DFT results

Crystal; Space group; observed; Method; Mean atomic volume [Å³/atom]
LaRhO3; Pnma; volume 12.43 Å³/atom (294 K, diffraction); r2SCAN; 12.5
monoclinic Cl₆Cs₂CuMn; C2/m; -; r²SCAN+U+rVV10; 27.1
tetragonal ordered In₀.₅Al₀.₅Te; I4/mcm; -; r2SCAN; 31.3
trigonal CeO₆Th₂; P3̄m1; -; r2SCAN; 14.2